First-principles data

Compound & Space group & System & Functional & Remark & Result & experiment \\
\hline
tantalum nitride (Ta$_{2}$N) & P$\bar{3}$1m, trigonal & (10$\bar{1}$1) surface, 10.0 Å thin film & PET-MAD-S 1.6 (machine-learned potential) & - & surface energy γ 3.1 J m-2 & - \\
calcium lanthanum thorium nitride (CaLa$_{2}$ThN$_{4}$) & I4/mmm, tetragonal & - & HSEsol & - & calculated bandgap energy 1.0 eV & - \\
InAl$_{3}$PAs$_{3}$ & Pmm2, orthorhombic & zinc substitutional on indium, 1/4 substitution & PBEsol & doubtful & total spin moment m$_{s}$ of the cell 0.428 Bohr magnetons; maximum site-projected spin moment 0.055 Bohr magnetons & - \\
In2GeSTe2 & I4mm & (110) surface, 11.8 Å film & HSE06 & - & calculated bandgap energy 0.0 eV & - \\
BaInP & P4/nmm & neutral In-on-Ba antisite, 24-atom cell & r²SCAN+D3(BJ) & doubtful: the average over energy may be far from the value at the Fermi level itself, and can even change the other way & DOS within ~0.4 eV of E$_{F}$ 0.264 states/eV per atom & - \\
potassium niobium arsenide (K$_{7}$NbAs$_{4}$) & Pmn2$_{1}$, orthorhombic & neutral potassium vacancy (11-fold site), 24-atom simulation cell & r2SCAN & - & mean outward displacement of first-shell atoms from the defect site -0.201 Å; greatest distance moved by any host atom 1.107 Å & - \\
W-Mo-Cr compound W$_{2}$Mo$_{8}$Cr & C2/m, monoclinic & - & OFR2 & - & calculated bandgap energy 0.0 eV & - \\
Y-Au-Ga compound YAu$_{2}$Ga$_{2}$ & I4/mmm, tetragonal & - & rMS-RPBEl & doubtful: it includes the strain energy of another functional's geometry & heat of formation -0.7 eV/atom & - \\
VMo3 & Fm-3m & - & HSE06 & doubtful: it includes the strain energy of another functional's geometry & heat of formation -0.1 eV/atom & - \\
lithium azide (LiN3) & C2/m & (010) surface, 8.2 Å film & PBEsol+D3(BJ) & - & calculated direct band gap 3.913 eV & - \\
MgCu$_{2}$SiS$_{4}$ & Pmn2$_{1}$, orthorhombic & platinum substitutional on magnesium, 1/4 substitution & DD-r²SCANH & - & calculated largest eigenvalue gap in the neighborhood of the Fermi level 1.934 eV; calculated E$_{LUMO}$ − E$_{HOMO}$ 0.771 eV & undoped MgCu2SiS4 (Pmn21): band gap = 3.2 eV (powder, UV/Vis/NIR diffuse reflectance) \\
CaCdI4 & C2/m & sheet, 2 layers & rVV10 & - & energy of cleavage 0.3 J m-2 & - \\
AlNbCN & P3m1, trigonal & hafnium substitutional on niobium (next to 1 C and 4 N), 1/12 substitution & r2SCAN & - & energy of substitution -1.0 eV & - \\
SnSi$_{7}$C$_{2}$Ge$_{6}$ & Imm2, orthorhombic & neutral silicon-on-germanium antisite (site 1 of 3), 32-atom cell, chemical potentials of the pure elements & PBEsol & - & energy of formation -0.1 eV & - \\
LiRh4GaO8 & F-43m & neutral Ga-on-Li antisite, 56-atom cell, from the pure elements & HSE06 & doubtful: it includes the strain energy of another functional's geometry & energy of formation 3.7 eV & - \\
SrZnOTe & Cmc2$_{1}$, orthorhombic & - & PBEsol & - & directional harmonic mean hole mass ⟨1/m$_{h}$*⟩⁻¹ 0.331 m_0; VRH shear modulus G 22.76 GPa; Young's modulus (Voigt–Reuss–Hill average) 59.57 GPa; Poisson's ratio ν$_{H}$ in the Hill approximation 0.309; longitudinal wave velocity of the polycrystalline aggregate 3.927 km/s & - \\
indium telluride (In$_{7}$Te$_{10}$) & R32, rhombohedral & cadmium substitutional on indium (site 3 of 3), 1/14 substitution & HSE06 & - & calculated largest eigenvalue gap in the neighborhood of the Fermi level 1.593 eV; calculated E$_{LUMO}$ − E$_{HOMO}$ 0.000 eV & - \\
calcium titanium oxide (Ca$_{2}$Ti$_{3}$O$_{8}$) & C2/m, monoclinic & - & HISS & - & calculated bandgap energy 5.2 eV & - \\
ScCoTiSi2 & C2/m & - & r2SCAN & - & length of lattice vector a 9.522 Å; lattice constant b 3.885 Å; length of lattice vector c 9.178 Å & - \\
ScAgSn & P-6m2 & (11-20) surface, 9.3 Å film & r2SCAN & - & surface energy γ 1.1 J m-2 & - \\
CrOF$_{3}$ & P4$_{1}$, tetragonal & neutral fluorine vacancy (site 2 of 3), 40-atom simulation cell & HSE06 & doubtful: two programs disagree under PBEsol & maximum site-projected spin moment 1.687 Bohr magnetons & - \\
vanadium indium gallium carbide (V$_{4}$InGaC$_{2}$) & P$\bar{6}$m2, hexagonal & (11$\bar{2}$0) surface, 4.4 Å thin film & PBEsol & doubtful & DOS within ~0.2 eV of E$_{F}$ 0.481 states/eV per atom & - \\
Mo$_{2}$SSe$_{2}$Te & R3m, rhombohedral & antimony substitutional on selenium (site 2 of 2), 1/8 substitution & optB88-vdW & - & calculated E$_{LUMO}$ − E$_{HOMO}$ 0.000 eV & - \\
Ta-Ni compound TaNi$_{5}$ & F$\bar{4}$3m, cubic & copper substitutional on nickel (16-fold site), 1/20 substitution & PBEsol & - & DOS within ~0.4 eV of E$_{F}$ 0.803 states/eV per atom & - \\
RbSr$_{2}$O$_{6}$I & R$\bar{3}$, rhombohedral & selenium substitutional on iodine, 1/4 substitution & HSE06 & - & energy of substitution 1.3 eV & - \\
scandium zinc telluride (Sc$_{6}$ZnTe$_{2}$) & P$\bar{6}$2m, hexagonal & (10$\bar{1}$0) surface, 6.7 Å thin film & PBEsol & - & surface energy γ 1.1 J m-2 & - \\
CoCu5Sn6 & R-3 & (11-20) surface, 3.5 Å film & r2SCAN & doubtful & DOS within ~0.2 eV of E$_{F}$ 0.456 states/eV per atom & - \\
Mg-Th compound Mg$_{2}$Th & Fd$\bar{3}$m, cubic & neutral boron interstitial defect, 24-atom supercell, Mg-rich conditions & MS-PBEl & doubtful: it includes the strain energy of another functional's geometry & energy of formation 1.1 eV & - \\
indium gallium sulfide (InGaS$_{3}$) & P6$_{1}$, hexagonal & chlorine substitutional on sulfur (site 2 of 3), 1/18 substitution & PBEsol & doubtful: the moment doesn't fit the electron count, so bands are partly filled on this k-mesh & total spin moment m$_{s}$ of the cell 0.875 Bohr magnetons; maximum site-projected spin moment 0.230 Bohr magnetons & - \\
CrIr & P-6m2 & (11-20) surface, 12.0 Å film & LDA & doubtful: it includes the strain energy of another functional's geometry & surface energy γ 3.5 J m-2 & - \\
Ba-Mg-Pt-In compound BaMgPt$_{2}$In & I$\bar{4}$m2, tetragonal & - & SOGGA & - & DOS within ~0.4 eV of E$_{F}$ 0.477 states/eV per atom & - \\
Cu$_{3}$AsS$_{4}$ & P$\bar{4}$3m, cubic & palladium substitutional on arsenic, 1/4 substitution & rev-vdW-DF2 & doubtful: it includes the strain energy of another functional's geometry & energy of substitution 0.0 eV & - \\